Q: What does Boltzmann equation in r2SCAN+rVV10 give for BaIn4Se7 [Pc] (temperature: 300)?
A: The average lattice thermal conductivity at 300 K from the Boltzmann transport equation with r2SCAN is 0.37 W/(m K), the minimum over directions of the lattice thermal conductivity κl at 300 K from r2SCAN Boltzmann transport is 0.29 W/(m K), the κph anisotropy ratio (max/min, 300 K, r2SCAN-BTE) is 1.86, the mean relative phonon linewidth at 300 K (BTE, r2SCAN) is 4.00 % and the Wigner coherence term as a fraction of the total lattice thermal conductivity at 300 K (r2SCAN, Boltzmann transport) is 37.58 %.

Task: estimate the DFT-HSE06 result for Cd4ZnO5 [R3m].
Answer: calculated band-gap energy 1.1 eV
Experimentally, Cd0.8Zn0.2O (alloy, Fm-3m) has an optical gap of 2.52 eV (film, Optical gap).

Task: estimate the r2SCAN+rVV10 result for PdAu3 [I4/mmm].
Answer: mass per unit volume 17.51 g/cc, ΔE vs. competing phases -2 meV per atom, cohesive energy (E_coh) 4.06 eV per atom and DOS at the Fermi level 0.30 per eV per atom

Q: What does spin-polarised G0W0 from r2SCAN (with r2SCAN+U's spin-orbit coupling added) give for Na4CuO3 [Cc] (start: r²SCAN)?
A: The r2SCAN+G0W0 band gap with SOC is 2.94 eV and the splitting between majority- and minority-spin CBMs in r²SCAN-based G0W0 with spin-orbit interaction is 0.20 eV.

Q: What does DFT-HSE06 give for RhAsS [P2_13]?
A: The calculated smallest direct gap is 2.26 eV.

Task: estimate the DFT-r2SCAN result for a (110)-oriented surface of Lu2ZrO5 [Cmcm].
Answer: surface energy per unit area 1.0 J m-2

Task: estimate the isotropic Eliashberg theory in r2SCAN result for Sc2InSe [P63/mmc].
Answer: superconducting Tc within the isotropic approximation to Eliashberg theory 1.2 K

Q: What does DFT-HSE06 give for Cd4BeTe5 [I-4]?
A: The calculated band-gap energy is 2.0 eV.